First-principles data

Crystal & Symmetry & Method & Atomic volume [A^3/atom] & measured \\
\hline
NbV$_{3}$As$_{4}$Te$_{4}$ & C2, No. 5 & r²SCAN & 20.3 & - \\
CaZrO3 & R-3 & SevenNet-0 (machine-learned potential) & 14.1 & CaZrO3 (Pm-3m): volume 12.99 Å³/atom (diffraction) \\